Simulation summary

Crystal  Symmetry  System  Theory  Remark  Average volume per atom [Å^3/atom]  measured
cooperite (PtS)  -  under biaxial strain of +1.5% in the (001) plane  WC  -  18.7  unstrained PtS (P42/mmc): volume = 18.36 Å³/atom (diffraction)
V₃Al₂  #127  pressurized to 10 GPa  LDA  -  13.0  -
GeAs2O7  P63/m  -  r2SCAN  -  13.7  -
Rh2Cu7  P-31m  -  r2SCAN+rVV10  -  11.9  -
SbPTe  #129  -  HSE06+D3(BJ)  -  23.0  -
Eu₂Zn₇Al  #115  [110] axis strained uniaxially by +1%  PBEsol  -  18.6  -
ScSb₃Se₆  #166  under biaxial strain of -0.5% in the (0001) plane  rev-vdW-DF2  -  26.4  -
Ti₃GaN₂  #194  pressurized to 5 GPa  HISS  -  11.2  -
NaAg₂TlSe₂  #164  -  HSE06  -  25.0  -
TaAgCu  #129  [100] axis strained uniaxially by -0.5%  PET-OMat-S (machine-learned potential)  -  16.0  -
Sr₅Pd  #123  -  PBEsol  -  41.5  -
SiSSe  #14  [001] axis strained uniaxially by +1%  r2SCAN+D3(BJ)  -  25.0  -
Mn₅Zn  #65  -  PBEsol  -  11.1  -
La₂Ni₃  #164  -  r2SCAN  -  22.9  La2Ni3 (Cmce): volume = 19.68 Å³/atom (diffraction)
TiMo₅  #65  -  HSEsol+SOC  -  15.1  -
CsKNa₂Mg₄P₄  #107  -  PET-OMAD-S (machine-learned potential)  -  24.8  -
FeCu4CoAl6  Amm2  -  PBEsol  -  12.3  -
SiSe₂  #20  -  rVV10  -  28.7  SiSe2 (Ibam): volume = 28.28 Å³/atom (diffraction)
Ti₂TaMo₅  #131  -  PET-MAD-S 1.6 (machine-learned potential)  -  16.1  -
K₄Pt₂Te₃Se  #8  under biaxial strain of +0.8% in the (100) plane  PBEsol  -  30.8  -
Ba₂RuZnO₆  #225  -  r2SCAN  not the ground state  13.1  -
Mn₂RuGaN  #123  -  PET-OMat-S (machine-learned potential)  -  11.6  -
TiPtGe₂  #26  [010] axis strained uniaxially by +1.5%  PET-OMat-S (machine-learned potential)  doubtful: it relaxed to a cell whose proportions differ from the given one's by over 8%  17.1  -
VMoNi₈  #83  -  PET-OMat-S (machine-learned potential)  -  11.4  -
FePt₂Pd  #47  -  vdW-DF-cx  -  14.3  -
MnRu₂Zn  #225  -  MACE-MPA-0 (machine-learned potential)  not the ground state  13.5  -
TiCd₃  #59  -  MACE-MPA-0 (machine-learned potential)  -  20.2  -
titanite-type CaGe₂O₅  #15  under biaxial strain of +2.4% in the (100) plane  PET-OMat-S+D3(BJ) (machine-learned potential)  -  12.0  unstrained CaGe2O5 (P1): volume = 11.28 Å³/atom (diffraction)
Au₂ZnSiSe₂Te₂  #5  -  PBEsol  -  25.8  -
ZrTaRu₂  #123  [100] axis strained uniaxially by -1.2%  SCAN+rVV10  -  16.3  -
Fe2NiPb  P4/mmm  -  LDA  -  13.1  -
CaAgTe₂  #123  -  TPSS  -  29.0  -